Computed values

| formula | symmetry | system | functional | remark | result | experiment |
|---|---|---|---|---|---|---|
| Sc2In2AlN5 | #160 | neutral aluminum-on-scandium antisite (site 2 of 2), 40-site supercell | HSE06+D3(BJ)-ATM | - | computed largest eigenvalue gap in the neighborhood of the Fermi level 2.720 eV; computed highest occupied to lowest unoccupied eigenvalue gap 2.720 eV | - |
| Al2GeSiO7 | #8 | fluorine substituting for oxygen (site 5 of 5), F doping level: 14.3% | mBJ | doubtful | computed largest eigenvalue gap in the neighborhood of the Fermi level 3.396 eV | - |
| Ga8Se7S | #156 | - | PBE0@PBE | - | computed largest eigenvalue gap in the neighborhood of the Fermi level 2.166 eV; computed highest occupied to lowest unoccupied eigenvalue gap 2.166 eV | - |
| tetragonal barium metatitanate | #99 | neutral barium vacancy, 40-site supercell | r2SCANh | - | computed largest eigenvalue gap in the neighborhood of the Fermi level 2.296 eV; computed highest occupied to lowest unoccupied eigenvalue gap 0.000 eV; max. atomic spin moment m_s 0.163 μ_B | BaTiO3 (P4mm): band gap 3.3 eV (n-type) |
| W4S7Se | #6 | neutral selenium-on-sulfur antisite (site 5 of 7), 24-site supercell | PBE0@PBE | - | computed largest eigenvalue gap in the neighborhood of the Fermi level 1.994 eV; computed highest occupied to lowest unoccupied eigenvalue gap 1.994 eV | - |
| InAl3O6 | #146 | neutral indium vacancy, 40-site supercell | PBE0 | - | computed largest eigenvalue gap in the neighborhood of the Fermi level 3.518 eV; computed highest occupied to lowest unoccupied eigenvalue gap 1.607 eV; total magnetic moment per cell 3 μ_B; max. atomic spin moment m_s 0.636 μ_B | - |
| Ga6P5As | #156 | - | PBE | - | computed largest eigenvalue gap in the neighborhood of the Fermi level 0.939 eV; computed highest occupied to lowest unoccupied eigenvalue gap 0.939 eV | - |
| Hf2SnSiO8 | #119 | - | r²SCAN | - | computed largest eigenvalue gap in the neighborhood of the Fermi level 3.949 eV; computed highest occupied to lowest unoccupied eigenvalue gap 3.949 eV | - |
| Si6GeC5 | #157 | - | MS2 | - | computed largest eigenvalue gap in the neighborhood of the Fermi level 1.895 eV; computed highest occupied to lowest unoccupied eigenvalue gap 1.895 eV | - |
| kieserite-type MgH2SeO5 | C2/c | - | HSE06@PBE | - | computed largest eigenvalue gap in the neighborhood of the Fermi level 5.419 eV; computed highest occupied to lowest unoccupied eigenvalue gap 5.419 eV | - |
| molybdenum(IV) telluride | - | 2D slab | r²SCAN | - | computed largest eigenvalue gap in the neighborhood of the Fermi level 1.126 eV; computed highest occupied to lowest unoccupied eigenvalue gap 1.126 eV | - |
| CsMnSb | P4/nmm | Sn substituting for Sb, 1 in 8 | LDA | - | computed largest eigenvalue gap in the neighborhood of the Fermi level 0.268 eV; computed highest occupied to lowest unoccupied eigenvalue gap 0.000 eV | - |
| Al3P2As | #1 | - | PBE | - | computed largest eigenvalue gap in the neighborhood of the Fermi level 1.428 eV; computed highest occupied to lowest unoccupied eigenvalue gap 1.428 eV | - |
| Mg4ZnO5 | #166 | - | PBE+D4 | - | computed largest eigenvalue gap in the neighborhood of the Fermi level 3.404 eV; computed highest occupied to lowest unoccupied eigenvalue gap 3.404 eV | - |
| K2TaNbO6 | Pm | - | r²SCAN | doubtful: the cell's symmetry or starting geometry may have kept it from a lower structure | computed largest eigenvalue gap in the neighborhood of the Fermi level 2.260 eV; computed highest occupied to lowest unoccupied eigenvalue gap 2.260 eV | KTa0.5Nb0.5O3 (alloy): band gap 3.6 eV |
| tetragonal strontium titanium trioxide | - | neutral oxygen vacancy (4-fold site), 40-site supercell | PBE | doubtful: the moment doesn't fit the electron count, so bands are partly filled on this k-mesh | computed largest eigenvalue gap in the neighborhood of the Fermi level 1.922 eV; computed highest occupied to lowest unoccupied eigenvalue gap 0.000 eV | undoped SrTiO3 (I4/mcm): band gap 3.2 eV (single crystal, 4.2 K, spectroscopic ellipsometry) |
| MgNSe3 | - | 2D slab | PBEsol | - | computed largest eigenvalue gap in the neighborhood of the Fermi level 0.612 eV; computed highest occupied to lowest unoccupied eigenvalue gap 0.031 eV | - |
| Na5Cl4Br | #166 | neutral chlorine vacancy (site 1 of 2), 30-site supercell | optB88-vdW | - | computed largest eigenvalue gap in the neighborhood of the Fermi level 2.858 eV; computed highest occupied to lowest unoccupied eigenvalue gap 0.281 eV | - |
| MgH2MoO5 | #2 | neutral molybdenum vacancy, 36-site supercell | PBE | - | computed largest eigenvalue gap in the neighborhood of the Fermi level 2.254 eV; computed highest occupied to lowest unoccupied eigenvalue gap 2.254 eV | - |
| zinc-blende GaSb | F-43m | Al substituting for Ga, 1 in 27 | r2SCANh | - | computed largest eigenvalue gap in the neighborhood of the Fermi level 0.699 eV; computed highest occupied to lowest unoccupied eigenvalue gap 0.699 eV | undoped GaSb (zinc blende, F-43m): band gap 0.81 eV (0 K, low-temperature photoluminescence) |
| Ga2Al2PAs3 | #160 | - | r2SCAN+rVV10 | - | computed largest eigenvalue gap in the neighborhood of the Fermi level 1.597 eV; computed highest occupied to lowest unoccupied eigenvalue gap 1.597 eV | - |
| α-gallium mononitride | - | neutral hydrogen interstitial defect, biaxially strained by +1% in the (0001) plane, cell of 36 atoms | r2SCAN+D3(BJ) | - | computed largest eigenvalue gap in the neighborhood of the Fermi level 2.398 eV; computed highest occupied to lowest unoccupied eigenvalue gap 0.000 eV | undoped GaN (2H, P63mc): band gap 3.39 eV (direct) |
| rubidium auride | #221 | - | HSE03 | - | computed largest eigenvalue gap in the neighborhood of the Fermi level 0.239 eV; computed highest occupied to lowest unoccupied eigenvalue gap 0.239 eV | - |
| caesium aluminate | #227 | chlorine substituting for oxygen, substitution level 1/16 | PBE | - | computed largest eigenvalue gap in the neighborhood of the Fermi level 3.745 eV; computed highest occupied to lowest unoccupied eigenvalue gap 0.000 eV | - |